Simulation summary

Cd3MgO4 [Pm]; PBEsol; volume: 15.1 Å³/atom
GaIn2Sc2N5 [R3m], -0.75% biaxial strain in the (0001) plane; PET-OMat-S+D3(BJ) (machine-learned potential); volume: 11.4 Å³/atom
tetragonal BiOCl, at 6 GPa; PET-OMat-S+D3(BJ) (machine-learned potential); volume: 17.2 Å³/atom; vs experimental value: BiOCl (P4/nmm) at ambient pressure: volume 18.59 Å³/atom (diffraction)
Zn2SSe [P3m1], +2% uniaxial strain along [11-20]; Stillinger-Weber (force field); volume: 21.6 Å³/atom
Ni6Si2Ge [P-6], at 10 GPa; PBEsol; volume: 10.5 Å³/atom
InRbSiO4 [P6_3]; PBE; volume: 18.0 Å³/atom
PbAg2GeSe4 [Ama2]; MACE-MPA-0 (machine-learned potential); volume: 25.8 Å³/atom
B1 HfN; TPSS; volume: 11.6 Å³/atom; vs experimental value: volume 11.53 Å³/atom (diffraction)
NiAs-type NiTe; PW91; volume: 18.9 Å³/atom; vs experimental value: volume 18.15 Å³/atom (diffraction)
Ag5FCl4 [I4/mmm]; PET-MAD-S 1.6 (machine-learned potential); volume: 21.5 Å³/atom
SrBaTi2O6 [P4/mmm]; PBEsol; volume: 12.1 Å³/atom
W3CsCl9 [P-3], -0.8% biaxial strain in the (0001) plane; PET-MAD-S 1.6 (machine-learned potential); volume: 25.8 Å³/atom
Cs3SbAsCl9 [P3m1]; PBE; volume: 34.4 Å³/atom
PbCdTe2 [P3m1]; RPBE; volume: 44.0 Å³/atom
Ni6SbS2 [I4mm]; MACE-MPA-0 (machine-learned potential); volume: 13.4 Å³/atom
Si5Ge3Sn2 [R3m], +2.4% uniaxial strain along [0001]; PET-MAD-S 1.6 (machine-learned potential); volume: 24.1 Å³/atom
RhCoLi2O4 [C2/m], -0.5% biaxial strain in the (100) plane; PET-OMat-S (machine-learned potential); volume: 8.9 Å³/atom
SiO2 [P6_322]; PBE; volume: 16.3 Å³/atom; vs experimental value: SiO2 (P3221): volume 12.56 Å³/atom (diffraction)
zinc-blende CdSe, at 2 GPa; PBEsol; volume: 27.3 Å³/atom; vs experimental value: CdSe (P63mc) at ambient pressure: volume 28.05 Å³/atom (diffraction)
ZnSiSb2 [P3m1]; PET-OMAD-S (machine-learned potential); volume: 27.3 Å³/atom
HfTe2 [P-3m1], +1.2% uniaxial strain along [0001]; rev-vdW-DF2; volume: 31.0 Å³/atom
MgZn3S4 [P3m1]; PBE; volume: 20.9 Å³/atom
Ga3In2P2As3 [Imm2]; CHGNet 0.3.0 (machine-learned potential); volume: 24.6 Å³/atom
Li4TeO5 [P-1]; PBEsol; volume: 9.2 Å³/atom; vs experimental value: volume 9.12 Å³/atom (diffraction)
ZrZnK2S4 [F-43m]; LDA; volume: 36.0 Å³/atom
Zr2SrBaO6 [Pmm2], +2.4% uniaxial strain along [001]; LDA; volume: 14.3 Å³/atom
AlInO3 [P6_3/mmc]; LDA; volume: 10.7 Å³/atom
ZnCuH2 [P4/mmm]; r2SCAN; volume: 8.6 Å³/atom
InV4Sr3 [I4/mcm]; PBE; volume: 29.5 Å³/atom
WTaCSi [R3m]; PET-OMat-S (machine-learned potential); volume: 13.6 Å³/atom
GeY2S4 [I-4m2], +2.25% uniaxial strain along [001]; MACE-MPA-0 (machine-learned potential); volume: 24.3 Å³/atom
Si2As3PO14 [P1]; PBEsol; volume: 10.4 Å³/atom